Within PBEsol, cubic AlSc3N4 (Pm-3m) is found to have a volume of 10.6 Å³ per atom.
Within LDA, monoclinic HfS3 (P2_1/m) is found to have a volume of 19.1 Å³ per atom.
orthorhombic Mg3BaO4 (Cmmm) was studied in PBEsol, where its volume equals 12.4 Å³ per atom.
orthorhombic Ru3MnSc2Si4 (C222) was studied in r2SCAN, where its volume equals 15.6 Å³ per atom.
tetragonal RhNb (P4/mmm) was studied in SCAN+rVV10, where its volume equals 15.4 Å³ per atom. As measured, RhNb (P4/mmm) has a volume of 15.38 Å³/atom (diffraction).
Mo2InC (P-6m2) was studied in mBEEF, where its volume equals 14.2 Å³ per atom.
orthorhombic AgYBaSe3 (Cmcm) was studied in GAM, where its volume equals 29.2 Å³ per atom. In experiments on AgYBaSe3 (Cmcm), the volume is 26.36 Å³/atom (diffraction).
Within r2SCAN, tetragonal Al3GaGd (I4mm) is found to have a volume of 19.5 Å³ per atom.